Calculated properties

Task: estimate the PBEsol result for cubic AgErNi4 [F-43m, cubic] ((001)-plane biaxial strain: -0.5%) (remark: doubtful).
Answer: magnetization M 0.6 μB/atom

Task: estimate the PBE result for TiO2-II [Pbcn] (+3% biaxial strain in the (010) plane).
Answer: orientationally averaged effective hole mass (harmonic average) 1.495 m_e, strain energy Es 19.96 meV atom⁻¹ and average of the two in-plane principal stresses (tension taken as positive) 10.30 GPa
Measurements on unstrained TiO2 (anatase, I41/amd) find a hole mass of 0.8 m_e.

Q: What does PBE give for orthorhombic As4CsFe4K [Cmmm, orthorhombic]?
A: The computed band gap is 0.0 eV.

Q: What does PBE give for 19H-silicon carbide ((0001)-plane biaxial strain: +1.2%)?
A: The orientationally averaged effective hole mass (harmonic average) is 0.540 m_e, the strain energy Es is 5.259 meV atom⁻¹ and the average of the two in-plane principal stresses (tension taken as positive) is 6.616 GPa.
In experiments on unstrained SiC (4H, P63mc), the hole mass is 1 m_e (300 K).

Q: What does PBE+D3(BJ) give for trigonal Ga2Hg2Se3Te [P3m1, trigonal]?
A: The calculated density is 6.960 g/cm^3, the ⟨dNN⟩ is 2.596 angstrom, the unit-cell parameter a is 4.013 angstrom, the unit cell dimension c is 15.48 angstrom and the ⟨d⟩ from the Hg site to its 4 NNs is 2.636 angstrom.

Q: What does PET-MAD-S 1.6 (machine-learned potential) give for orthorhombic Ag2In2SeTe3 [Amm2, orthorhombic]?
A: The formation energy from the elements is -0.3 eV atom⁻¹.

Task: estimate the PBE+D3(BJ) result for rhombohedral lithium metaarsenate (LiAsO3) [R3m, rhombohedral] (remark: doubtful).
Answer: one-third of the trace of the high-frequency dielectric tensor 3.236 and direction-averaged n(0) 1.799

Q: What does RPBE give for monoclinic CdHgMg2Te4 [Cm, monoclinic] ((001)-plane biaxial strain: -1.5%)?
A: The orientationally averaged effective hole mass (harmonic average) is 0.272 m_e, the strain energy Es is 2.191 meV atom⁻¹ and the average of the two in-plane principal stresses (tension taken as positive) is -0.650 GPa.

Q: What does PBEsol give for Mg2SSe [P-4m2] (+1.6% uniaxial strain along [001])?
A: The mean ε_trans is -0.661 %.

Task: estimate the GW (G0W0@PBE) result for trigonal GaInP2 [P3m1, trigonal] ((0001)-plane biaxial strain: -4.5%).
Answer: computed min. direct gap 1.306 eV
Experiment gives unstrained GaInP2 (alloy, F-43m) a band gap of 1.9 eV (295 K).

Q: What does PET-OMat-S (machine-learned potential) give for trigonal Cu2SSe [P3m1, trigonal] ((0001)-plane biaxial strain: -1.5%)?
A: The strain energy Es is 4.867 meV atom⁻¹ and the average of the two in-plane principal stresses (tension taken as positive) is -2.849 GPa.

Task: estimate the PBE+D3(BJ) result for SiO2 [C2].
Answer: CBM effective mass 0.58 m_e
Measurements on SiO2 (amorphous) find an electron mass of 0.5 m_e (film, tunnelling effective mass, thermally grown thin oxide, Fowler-Nordheim tunnelling).